- SrTi₂O₅ (space group Cmcm), gap: HSE06, wavelength: 589, thickness: 500: r²SCAN with independent particles and HSE06's gap, at long wavelengths n(0) (IPA) 2.179, IPA birefringence Δn(0) in the static limit 0.055
- SrCd₃O₄ (space group Cmmm), gap: HSE06, wavelength: 589, thickness: 500: r²SCAN with independent particles and HSE06's gap, at long wavelengths n(0) (IPA) 2.167, IPA birefringence Δn(0) in the static limit 0.014
- beta-HfMo2O8 (space group C2/c), gap: HSE06, wavelength: 589, thickness: 500: r²SCAN with independent particles and HSE06's gap, at long wavelengths n(0) (IPA) 2.164, IPA birefringence Δn(0) in the static limit 0.154
- K₃Sc(BO₃)₂ (space group P3̄m1), gap: own, wavelength: 589, thickness: 500: r²SCAN with independent particles and r²SCAN0's gap, at long wavelengths n(0) (IPA) 1.611, IPA birefringence Δn(0) in the static limit 0.043
- YAsTe (space group Pnma), gap: own, wavelength: 589, thickness: 500: r²SCAN with independent particles and r²SCANh's gap, at long wavelengths n(0) (IPA) 4.06, IPA birefringence Δn(0) in the static limit 0.562
- AcGaO3 (space group Pm-3m), gap: HSE06, wavelength: 365, thickness: 500: r²SCAN with independent particles and HSE06's gap, at long wavelengths n(0) (IPA) 2.04, IPA birefringence Δn(0) in the static limit 0.000
- Mg2ZnTe3 (space group Cc), gap: own, wavelength: 589, thickness: 500: r²SCAN with independent particles and HSE06's gap, at long wavelengths n(0) (IPA) 2.41, IPA birefringence Δn(0) in the static limit 0.006
- Cs₃AlO₃ (space group P2₁/c), gap: HSE06, wavelength: 589, thickness: 500: r²SCAN with independent particles and HSE06's gap, at long wavelengths n(0) (IPA) 1.756, IPA birefringence Δn(0) in the static limit 0.031
- Cs₄HfO₄ (space group P2₁/c), gap: own, wavelength: 532, thickness: 500: r²SCAN with independent particles and r²SCAN's gap, at long wavelengths n(0) (IPA) 1.81, IPA birefringence Δn(0) in the static limit 0.020
- AgGaTe₂ (space group I4̄2d), gap: HSE06, wavelength: 440, thickness: 500: r²SCAN with independent particles and HSE06's gap, at long wavelengths n(0) (IPA) 3.03, IPA birefringence Δn(0) in the static limit 0.001 [observed: refractive index 3.3 (chalcopyrite), size of the birefringence 0.017 (at 15000 nm)]
- TiV₂O₄ (space group Fd3̄m), gap: HSE06, wavelength: 589, thickness: 50: r²SCAN+U with independent particles and HSE06's gap, at long wavelengths n(0) (IPA) 2.48, IPA birefringence Δn(0) in the static limit 0.011
- Cu₂Ga₂Se₃S (space group C2), gap: HSE06, wavelength: 589, thickness: 500: r²SCAN+rVV10 with independent particles and HSE06's gap, at long wavelengths n(0) (IPA) 2.78, IPA birefringence Δn(0) in the static limit 0.035
- Tl2HgSiSe4 (space group I-42m), gap: own, wavelength: 589, thickness: 500: r²SCAN with independent particles and r²SCANh's gap, at long wavelengths n(0) (IPA) 2.837, IPA birefringence Δn(0) in the static limit 0.159
- Cu2HgSiSeS3 (space group Cm), gap: own, wavelength: 589, thickness: 500: r²SCAN with independent particles and r²SCANh's gap, at long wavelengths n(0) (IPA) 2.801, IPA birefringence Δn(0) in the static limit 0.117
- Sc₃VO₆ (space group Ia3̄), gap: own, wavelength: 589, thickness: 50: r²SCAN+U with independent particles and r²SCAN+U's gap, at long wavelengths n(0) (IPA) 2.13, IPA birefringence Δn(0) in the static limit 0.000
- BaSi₆ON₈ (space group Imm2), gap: HSE06, wavelength: 589, thickness: 500: r²SCAN with independent particles and HSE06's gap, at long wavelengths n(0) (IPA) 1.95, IPA birefringence Δn(0) in the static limit 0.011
- AuSiP (space group R3m), gap: own, wavelength: 589, thickness: 500: r²SCAN with independent particles and r²SCAN+rVV10's gap, at long wavelengths n(0) (IPA) 3.60, IPA birefringence Δn(0) in the static limit 0.064
- chalcopyrite InGaP₂, gap: HSE06, wavelength: 589, thickness: 500: r²SCAN with independent particles and HSE06's gap, at long wavelengths n(0) (IPA) 2.982, IPA birefringence Δn(0) in the static limit 0.019
- NiV₂O₄(SO₃)₂ (space group P1̄), gap: own, wavelength: 564, thickness: 200: r²SCAN+U with independent particles and r²SCAN+U's gap, at long wavelengths n(0) (IPA) 2.37, IPA birefringence Δn(0) in the static limit 0.335
- Mg₂Ge₂As₃P (space group C2), gap: own, wavelength: 800, thickness: 500: r²SCAN with independent particles and r²SCANh's gap, at long wavelengths n(0) (IPA) 3.01, IPA birefringence Δn(0) in the static limit 0.061
- La₂Sn₂O₇ (space group P2₁/c), gap: HSE06, wavelength: 589, thickness: 500: r²SCAN with independent particles and HSE06's gap, at long wavelengths n(0) (IPA) 1.95, IPA birefringence Δn(0) in the static limit 0.041
- pyrophanite (MnTiO₃), gap: HSE06, wavelength: 589, thickness: 500: r²SCAN+U with independent particles and HSE06's gap, at long wavelengths n(0) (IPA) 2.25, IPA birefringence Δn(0) in the static limit 0.115 [observed: refractive index 2.21 (pyrophanite, single crystal, at 589 nm, along c, natural mineral), size of the birefringence 0.27 (pyrophanite, at 589 nm)]
- AlTa₂O₆ (space group P4₂/mnm), gap: HSE06, wavelength: 589, thickness: 500: r²SCAN with independent particles and HSE06's gap, at long wavelengths n(0) (IPA) 2.412, IPA birefringence Δn(0) in the static limit 0.606
- Pr₂O₂Te (space group I4/mmm), gap: HSE06, wavelength: 589, thickness: 500: r²SCAN with independent particles and HSE06's gap, at long wavelengths n(0) (IPA) 2.48, IPA birefringence Δn(0) in the static limit 0.187